Volume: theory against experiment

C8H10FeN4O6S2 (P-1): calculated: r2SCAN+rVV10 9.76 Å³/atom | measured: 10.16 Å³/atom (300 K, diffraction)
C3H4BN2Cl3 (P-1): calculated: r2SCAN+rVV10 13.04 Å³/atom | measured: 13.41 Å³/atom (173 K, diffraction)
C3H10Cl2N2 (P21/c): calculated: r2SCAN+rVV10 9.28 Å³/atom | measured: 9.76 Å³/atom (173 K, diffraction)
BaS3 (P21212): calculated: r2SCAN+rVV10 26.52 Å³/atom | measured: 24.16 Å³/atom (diffraction)
KLaTe2 (R-3m): calculated: DFT-HSE06 39.28 Å³/atom; DFT-PBE 39.69 Å³/atom; DFT-r2SCAN 39.29 Å³/atom | measured: 38.36 Å³/atom (diffraction)
Rh3Te2 (Cmcm): calculated: DFT-PBEsol 17.62 Å³/atom; DFT-r2SCAN 18.03 Å³/atom; DFT-PBE 18.39 Å³/atom | measured: 17.70 Å³/atom (diffraction)
C14H16B2FeO4 (C2/m): calculated: r2SCAN+rVV10 8.61 Å³/atom | measured: 9.13 Å³/atom (150 K, diffraction)
HoRhSn (P-62m): calculated: DFT-r2SCAN 20.57 Å³/atom; DFT-PBE 21.02 Å³/atom | measured: 20.66 Å³/atom (diffraction)